Simulation summary

Formula & Symmetry & System & Functional & Remark & Result & observed \\
\hline
PbZrO₃ (lead zirconium oxide) & P2₁/c, no. 14 & neutral O vacancy (V_O) (next to 3 Zr), cell size N_atoms = 40 & DFT (r2SCAN) & - & computed widest band gap in the vicinity of the Fermi level 1.822 eV; computed energy of the lowest unoccupied state relative to the highest occupied state 1.433 eV & - \\
NiTaO₄ (nickel tantalum oxide) & I4₁md, no. 109 & neutral H interstitial (Hᵢ), cell size N_atoms = 36 & hybrid DFT (HSE06) & doubtful: the run may have ended in a false, metastable or unconverged electronic or spin state & computed energy of the lowest unoccupied state relative to the highest occupied state 0.000 eV & - \\
Rh₂Sb (rhodium antimonide) & Pnma, no. 62 & - & PBEsol+DMFT & - & maximum long-time d-shell magnetic moment in the paramagnetic phase 0.095 μB; instantaneous d-shell moment (maximum over sites) 1.173 μB; quasi-particle mass in units of the bare band mass 1.165 & - \\
V3W5 & P4/mmm & (110) surface, 10.9 Å film & HISS & doubtful: it includes the strain energy of another functional's geometry & γ_surf 3.7 J/m^2 & - \\
Rb₃CrH₆ (rubidium chromium hydride) & Fm3̄m, no. 225 & - & DFT (r2SCAN) & - & a 8.831 Å & - \\
Y₄PtGa₃ intermetallic & P1, no. 1 & neutral Pt self-interstitial (Ptᵢ), cell size N_atoms = 32 & hybrid DFT (HSE06) & - & N(E) within ~0.4 eV of E_F 0.566 states/eV per atom & - \\
Hf3ZrN2 & P-3m1 & - & DFT (r2SCAN) & - & N(E) within ~0.4 eV of E_F 0.600 states/eV per atom & - \\
Ba₂Zr₂O₅ (barium zirconium oxide) & P4/mmm, no. 123 & Ca-on-Ba substitution (Ca_Ba) (8-fold site), 1 of 8 replaced & r2SCAN+SOC & - & computed widest band gap in the vicinity of the Fermi level 2.198 eV & - \\
HfMoO4 & I41/amd & Bi substituting for Mo, 1 in 4 & SOGGA & - & total spin moment per cell 5 μB; largest on-site spin moment 1.501 μB & - \\
La₄AsTe₃ & R3̄m, no. 166 & (101̄0) face, 3.8 Å slab & DFT (PBEsol) & - & γ_surf 0.9 J/m^2 & - \\
Ta₂Nb₅Co₆ intermetallic & R3̄m, no. 166 & - & DFT (r2SCAN) & - & mean atomic volume 14 A^3/atom & - \\
Li₂TlBiCl₆ (lithium thallium bismuth chloride) & R3̄, no. 148 & - & hybrid DFT (HSE06) & - & computed widest band gap in the vicinity of the Fermi level 4.255 eV; computed energy of the lowest unoccupied state relative to the highest occupied state 4.255 eV & - \\
BaSr₂Mg₂In₂ intermetallic & R3̄m, no. 166 & (112̄0) face, 10.4 Å slab & DFT (PBEsol) & - & workfunction 3.1 eV & - \\
Mg₂ZrTiO₆ (magnesium zirconium titanium oxide) & R3, no. 146 & - & hybrid DFT (HSE06) & - & mean atomic volume 11 A^3/atom & - \\
Li₂ZnSi (lithium zinc silicide) & P6₃/mmc, no. 194 & (0001) face, 16.3 Å slab & DFT (LDA) & - & N(E) within ~0.2 eV of E_F 0.095 states/eV per atom & - \\
Pd₂Au₅Ag₂ intermetallic & C2/m, no. 12 & (100) face, 8.5 Å slab & HISS & doubtful & workfunction 4.8 eV & - \\
LaScAgGa & F-43m & (110) surface, 12.6 Å film & hybrid DFT (HSE06) & doubtful: it includes the strain energy of another functional's geometry & γ_surf 1.0 J/m^2 & - \\
Ta₆WMo intermetallic & I4/mmm, no. 139 & neutral Mo vacancy (V_Mo), relative to the pure elements, supercell of 32 atoms & r2SCAN+SOC & doubtful: it includes the strain energy of another functional's geometry & defect formation energy 3.3 eV & - \\
ZnVO₃ (zinc vanadium oxide) & P1̄, no. 2 & (001) face, 15.0 Å slab & MS1 & - & E_vac − E_CBM 4.1 eV & - \\
YAg₂Si₂ (yttrium silver silicide) & I4/mmm, no. 139 & neutral Si self-interstitial (Siᵢ), relative to the pure elements, supercell of 25 atoms & DFT (PBEsol) & - & defect formation energy 3.3 eV & - \\
Al₄PAsSb₂ & I4̄, no. 82 & neutral Sb vacancy (V_Sb) (site 2 of 2), cell size N_atoms = 40 & r2SCAN+D3(BJ) & - & total spin moment per cell 1 μB; largest on-site spin moment 0.067 μB & - \\
Ca₆Mg₅Al intermetallic & Immm, no. 71 & - & DFT (PBEsol) & - & N(E) within ~0.4 eV of E_F 0.754 states/eV per atom; G_VRH 16.55 GPa; Hill-averaged Young's modulus 41.62 GPa; ν_VRH 0.258; v_L (polycrystal) 5.237 km/s; polycrystalline shear wave velocity 2.992 km/s & - \\
CeTeCl & - & (001)-cut slab, about 8 Å thick, with selenium in place of the outermost tellurium & hybrid DFT (HSE06) & - & magnetization M 0.3 μB/atom & - \\
Hf₆C₅O & C2/m, no. 12 & (010) face, 14.6 Å slab & DFT (r2SCAN) & - & workfunction 3.7 eV & - \\
CaIn₂Bi intermetallic & P4/mmm, no. 123 & neutral In-on-Bi antisite defect (In_Bi), relative to the pure elements, supercell of 32 atoms & hybrid DFT (HSE06) & doubtful: it includes the strain energy of another functional's geometry & defect formation energy 0.4 eV & - \\
Ti₂TaNb₃ intermetallic & P1̄, no. 2 & (010) face, 10.7 Å slab & hybrid DFT (HSE06) & - & N(E) within ~0.2 eV of E_F 0.959 states/eV per atom & - \\
Hf₂TiCrN₄ (hafnium titanium chromium nitride) & I4̄m2, no. 119 & - & r2SCAN+rVV10 & - & N(E) within ~0.4 eV of E_F 0.378 states/eV per atom; spin polarization P close to the Fermi level 24.13 %; largest on-site spin moment 2.799 μB & - \\
Nb₂Te (niobium telluride) & P4/nmm, no. 129 & - & rVV10 & - & N(E) within ~0.2 eV of E_F 0.814 states/eV per atom & - \\
Ruddlesden–Popper Sr3Ti2O7 & I4/mmm & Sc substituting for Ti, 1 in 8 & DFT (r2SCAN) & doubtful: the moment doesn't fit the electron count, so bands are partly filled on this k-mesh & computed widest band gap in the vicinity of the Fermi level 2.294 eV; computed energy of the lowest unoccupied state relative to the highest occupied state 0.000 eV & undoped Sr3Ti2O7 (I4/mmm): band gap = 3.44 eV (powder, 295 K, diffuse reflectance) \\
X1-Gd₂SiO₅ & - & - & BEEF-vdW & - & largest on-site spin moment 6.765 μB & - \\
BaLaAu₄ intermetallic & P6/mmm, no. 191 & (112̄0) face, 9.5 Å slab & SOGGA & - & N(E) within ~0.2 eV of E_F 0.532 states/eV per atom & - \\
SrCaYAgSe₄ & P2/m, no. 10 & - & hybrid DFT (HSE06) & - & bulk modulus B 54 GPa & - \\